vaesite (nickel disulfide), at the r²SCAN equilibrium geometry / GLLB-SC / calculated band-gap energy 0.74 eV [observed: band gap = 0.3 eV (cubic pyrite, 300 K, optical studies)]
Dy2O3 in Ia-3, on the r2SCAN structure / G0W0 from PBE (remark: 4f levels left out) / calculated band-gap energy 5.82 eV [observed: band gap = 5.0 eV]
spinel tin nitride in Fd-3m, No. 227 / SCAN / stiffness matrix element C33 280 GPa / stiffness matrix element C44 140 GPa / stiffness matrix element C66 140 GPa
spinel zinc gallate / optB86b-vdW / calculated band-gap energy 2.46 eV